First-principles data

[DFT (r2SCAN)] GdPdSn (Pnma): volume = 22.5 Å3/atom; vs experiment: volume 22.08 Å³/atom (diffraction)
[DFT (r2SCAN)] SrGaO(BO3) (Pbam): volume = 14.7 Å3/atom; vs experiment: SrGaO(BO3) (Pccn): volume 14.18 Å³/atom (diffraction)
[DFT (r2SCAN)] La3Ir4Al7 (C2/m): volume = 19.2 Å3/atom
[r2SCAN+U] NaNpMo2O8 (I-4): volume = 13.4 Å3/atom
[DFT (r2SCAN)] Sr2Au3Ga4Bi (P-4m2): volume = 22.8 Å3/atom
[DFT (r2SCAN)] AgAl (P4/nmm): volume = 16.5 Å3/atom; vs experiment: AgAl (R-3m): volume 17.18 Å³/atom (diffraction)
[DFT (r2SCAN)] Na2Ni2PaS4 (C2/m): volume = 19.0 Å3/atom
[DFT (r2SCAN)] Ba2CaPt4Sn3 (P-4m2): volume = 25.0 Å3/atom
[DFT (r2SCAN)] V5Mn3 (P4/mmm): volume = 12.6 Å3/atom
[r2SCAN+rVV10] K2CeMgS4 (P2/m): volume = 24.7 Å3/atom
[DFT (r2SCAN)] Cs3SrCd2F9 (P-3m1): volume = 19.1 Å3/atom
[DFT (r2SCAN)] Co2AgZn9 (P4/mmm): volume = 13.4 Å3/atom
[DFT (r2SCAN)] TlNp2F8 (C2/m): volume = 15.9 Å3/atom
[DFT (r2SCAN)] Y3Ir2In3 (P-62m): volume = 22.9 Å3/atom
[DFT (r2SCAN)] ThGe2 (Cmcm): volume = 23.6 Å3/atom
[DFT (r2SCAN)] Sc3Ni2CuAl3 (P-62m): volume = 15.9 Å3/atom